Computed values

Crystal; Space group; System; measured; Theory; Remark; Result
orthorhombic GeCP₂H₅I₃; Amm2, no. 38; with the lattice vectors of SnCP₂H₅I₃; -; r2SCAN; -; m_h* (harmonic average over directions) 0.846 m0
CuPt-ordered GaAlAs₂; -; +1.5% strain applied along the [11̄00] axis; -; PBE; -; average transverse strain -0.342 %
monoclinic V₂PAsS₆; Cm, no. 8; -; -; PBE+D3(BJ); -; "a-axis length 5.964 Å; lattice parameter b 10.64 Å; lattice constant c 6.453 Å; crystallographic density D_x 3.445 g/cm3; mean distance to the closest neighbouring atom 2.226 Å; ∠(a, c) of the conventional cell 109.6 °"
orthorhombic Ba₂MnVO₆; Pmm2, no. 25; -; -; PBEsol; -; E_form -2.56 eV per atom
tetragonal VWN₂Se₂; P4/mmm, no. 123; -; -; PBEsol; -; computed electronic band gap 0.00 eV
hexagonal SiO₂ (silica); P6₃22, no. 182; (0001)-plane biaxial strain: +1.2%; unstrained SiO2 (rutile (stishovite), P42/mnm): highest zone-centre phonon = 967 cm⁻¹ (Raman scattering); Tersoff (force field); without LO-TO splitting; top zone-centre optical mode 1231 cm⁻¹
cubic Fe₃AlB; Pm3̄m, no. 221; -; -; PBEsol; -; E_form -0.17 eV per atom
trigonal ZrMoN₂; P3̄m1, no. 164; -; -; PET-OMAD-S (machine-learned potential); -; cell volume per atom 10.8 A^3/atom